At the LDA level, the (100) surface of Ca4PSbO (space group I4mm) (6.8 Å film) shows an E_surf of 1.11 J/m^2.

In the lab, Si (Fd-3m) shows a shear modulus of 64.1 GPa, a Young's modulus of 160 GPa (roughly), a C11 of 165.64 GPa (single crystal, 298 K, pure, ultrasonic), a C12 of 63.9 GPa (diamond, single crystal, pure), a C44 of 79.62 GPa (diamond, 298 K, p-type, 410 ohm cm, ultrasound) and a Poisson's ratio of 0.223. At the GFN1-xTB (tight binding) level, silicon-I shows a polycrystalline shear modulus in the Voigt-Reuss-Hill approximation of 47.10 GPa, a Hill-averaged Young's modulus of 119.0 GPa, an elastic stiffness c11 of 129.4 GPa, an elastic stiffness c12 of 61.33 GPa, an elastic stiffness c44 of 58.53 GPa and a Poisson's ratio (Voigt–Reuss–Hill average) of 0.264.

At the PBEsol level, Ga2AlP2As (space group P3m1) shows an electron effective mass of 0.36 m0.

At the r²SCAN level, Mo replacing Ti (Mo_Ti) in HfZr2TiSi4 (space group Pm) (site fraction 1/4) shows a substitutional energy of 1.31 eV.

According to SevenNet-0 (machine-learned potential), FeNiB2 (010) (space group Pmn21) (15.3 Å thick) has an E_surf of 1.58 J/m^2.

According to r²SCAN, the neutral Pb vacancy (V_Pb) in rock salt lead selenide (32-atom simulation cell) has a net spin magnetisation per cell of 0.000 Bohr magnetons and a maximum spin magnetic moment on a single atom of 0.000 Bohr magnetons.

At the PBE+D3(BJ) level, As replacing Se (As_Se) (site 1 of 3) in HfSn4S7Se3 (space group P1) (site fraction 1/6) shows an a of 3.663 Å, a unit-cell edge length b of 8.727 Å, a unit-cell edge length c of 11.53 Å, a ⟨dNN⟩ (dopant site, 3-fold coordination) of 2.733 Å and a change in average atomic volume of -0.547 %.

At the r²SCAN level, the neutral N vacancy (V_N) (site 1 of 3) in HfZrTiN3 (space group Imm2) (30-atom simulation cell) shows a density of states N(E) averaged over approximately EF ± 0.4 eV of 0.388 states/eV per atom.

At the HSE06 level, the (100) surface of Ga4AlPAs4 (space group I-4m2) (8.0 Å film) shows a computed direct band gap of 2.122 eV.

According to revPBE+D3(BJ), Ca3Ga8 (space group Immm) has a density of states N(E) averaged over approximately EF ± 0.4 eV of 0.353 states/eV per atom.

According to LDA, Sn4SiGe3O16 (space group Imm2) has an electron effective mass of 0.18 m0.

At the r²SCAN+D3(BJ) level, an atomically thin sheet of 3R-molybdenum disulfide (space group R3m) (2 ML) shows a cleaving energy of 0.46 J/m^2.

According to HSEsol, Ga replacing Si (Ga_Si) in a sheet of SiS2 (silicon disulfide) (site fraction 1/8) has a computed largest gap near EF of 3.985 eV, a computed electronic gap between occupied and empty levels of 0.243 eV, a net spin magnetisation per cell of 1 Bohr magnetons and a maximum spin magnetic moment on a single atom of 0.326 Bohr magnetons.

According to PBE, rock salt titanium nitride (001) (space group Fm-3m) (6.4 Å thick) has an E_surf of 1.23 J/m^2.

According to BLYP, Fe2CoAl (space group P4/mmm) has a density of states N(E) averaged over approximately EF ± 0.2 eV of 0.915 states/eV per atom, an average vF of 2.494 10⁵ m/s, a near-EF spin polarization of -59.64 % and a maximum spin magnetic moment on a single atom of 1.976 Bohr magnetons.

According to r²SCAN, Zn replacing Ir (Zn_Ir) in RuIr2NiSi8 (space group Cmmm) (site fraction 1/4) has a density of states N(E) averaged over approximately EF ± 0.4 eV of 0.255 states/eV per atom.